{"compound": "Rb2HgF2", "space_group": "#129", "method": "r2SCAN meta-GGA", "atomic volume [Å^3/atom]": 24.9}
{"compound": "WTcCl6", "space_group": "#5", "method": "r2SCAN+U+rVV10", "net magnetic moment μ [μB/atom]": 0.00}
{"compound": "K2PtTe2", "space_group": "#71", "method": "HSE06 hybrid DFT", "theoretical minimum vertical gap between the valence and conduction bands [eV]": 2.20}
{"compound": "CsSrBr3", "space_group": "#62", "method": "r2SCAN+rVV10", "formation enthalpy [eV/atom]": -2.28}
{"compound": "PbNbSe3", "space_group": "#28", "method": "r2SCAN meta-GGA", "net magnetic moment μ [μB/atom]": 0.00}
{"compound": "MgCrAs2", "space_group": "#164", "method": "r2SCAN meta-GGA", "atomic volume [Å^3/atom]": 18.4}
{"compound": "KCd4As3", "space_group": "#166", "method": "DFT (PBE)", "theoretical band gap E_g [eV]": 0.00}
{"compound": "CaMnF4", "space_group": "#36", "method": "DFT (PBE)", "highest magnetic moment on any atom [Bohr magnetons]": 4.04, "saturation magnetic polarisation J_s [T]": 0.00, "energetic preference for ferromagnetism over the lowest-lying alternative ordering [meV per magnetic atom]": -45}
{"compound": "BaZn2As2", "space_group": "#164", "method": "r2SCAN meta-GGA", "net magnetic moment μ [μB/atom]": 0.00}
{"compound": "B8Se12S3I6", "space_group": "#11", "method": "r2SCAN+rVV10", "formation enthalpy [eV/atom]": -0.14}
{"compound": "CsCr3O8", "space_group": "#164", "method": "r2SCAN meta-GGA", "theoretical minimum vertical gap between the valence and conduction bands [eV]": 1.69}
{"compound": "Li4Fe3O8", "space_group": "#1", "method": "r2SCAN+U", "net magnetic moment μ [μB/atom]": 0.00}
{"compound": "ScAsO4", "space_group": "#13", "method": "DFT (PBE)", "bulk modulus K [GPa]": 172}
{"compound": "Bi2CdFeO6", "space_group": "#146", "method": "r2SCAN meta-GGA", "magnetisation μ_0M computed with the r²SCAN functional [T]": 0.00}
{"compound": "NiAs-type CuSn", "space_group": "#194", "method": "r2SCAN meta-GGA", "D_calc [g/cm3]": 8.14, "energy relative to competing phases [meV/atom]": 11, "cohesive energy [eV/atom]": 3.57, "N(E_F) [per eV per atom]": 0.31}
{"compound": "SrFe2S4", "space_group": "#97", "method": "r2SCAN linear response", "linear-response magnon bandwidth W [meV]": 223, "Curie-Weiss temperature from linear response [K]": -2008, "magnon velocity from linear response [km/s]": 102.3, "mean-field Néel temperature T_N from linear-response theory [K]": 1851}
{"compound": "KBiTc2O6", "space_group": "#146", "method": "r2SCAN+rVV10", "highest magnetic moment on any atom [Bohr magnetons]": 1.53, "saturation magnetic polarisation J_s [T]": 0.00, "energetic preference for ferromagnetism over the lowest-lying alternative ordering [meV per magnetic atom]": -232}
{"compound": "Ba5Ta4S15", "space_group": "#194", "method": "HSEsol", "theoretical E_g^SOC [eV]": 0.67, "D_calc [g/cm3]": 5.53, "energy relative to competing phases [meV/atom]": 10}
{"compound": "Y(BH4)Br2", "space_group": "#44", "method": "r2SCAN+rVV10", "net magnetic moment μ [μB/atom]": 0.00}
{"compound": "Bi2ScU3Te3", "space_group": "#193", "method": "DFT (PBEsol)", "Hubbard-I f-to-conduction-band excitation energy [eV]": 0.9}
{"compound": "Ba3Bi4Te6F6", "space_group": "#166", "method": "HSE06 hybrid DFT", "theoretical minimum vertical gap between the valence and conduction bands [eV]": 1.12}
{"compound": "AcBC2N2", "space_group": "#2", "method": "r2SCAN meta-GGA", "net magnetic moment μ [μB/atom]": 0.00}
{"compound": "Rb3TaTe4", "space_group": "I-43m", "method": "r2SCAN meta-GGA", "atomic volume [Å^3/atom]": 43.6}
{"compound": "Cs3SeS2", "space_group": "#189", "method": "HSE06, on r2SCAN+rVV10's cells", "HSE06 bandgap pressure coefficient dE_g/dP [meV per GPa]": -197.7}
{"compound": "Cr4B6O15", "space_group": "#4", "method": "r2SCAN+U", "remark": "the magnetic order is undecided", "net magnetic moment μ [μB/atom]": 0.00}
{"compound": "Rb3Co2O5", "space_group": "#12", "method": "r2SCAN+U", "D_calc [g/cm3]": 3.97, "energy relative to competing phases [meV/atom]": 36}
{"compound": "α-AuSe", "method": "r2SCAN+rVV10", "atomic volume [Å^3/atom]": 23.6, "experiment": "volume 23.11 Å³/atom (diffraction)"}
{"compound": "rhombohedral perovskite KNbO3", "method": "DFT (PBE)", "net magnetic moment μ [μB/atom]": 0.00}
{"compound": "SiAs2", "space_group": "#58", "method": "r2SCAN+rVV10", "D_calc [g/cm3]": 5.22, "energy relative to competing phases [meV/atom]": 139, "cohesive energy [eV/atom]": 3.61, "N(E_F) [per eV per atom]": 0.17, "experiment": "SiAs2 (Pbam): density 4.3 g/cm³"}
{"compound": "Ni2GeSi", "space_group": "#11", "method": "DFT (PBE)", "atomic volume [Å^3/atom]": 13.0}
{"compound": "SrB4O7", "space_group": "#1", "method": "DFT (PBE)", "D_calc [g/cm3]": 3.02, "cohesive energy [eV/atom]": 6.63, "experiment": "SrB4O7 (Pmn21): density 4 g/cm³"}
{"compound": "LaBi3Fe4O12", "space_group": "#146", "method": "r2SCAN+U", "net magnetic moment μ [μB/atom]": 0.00}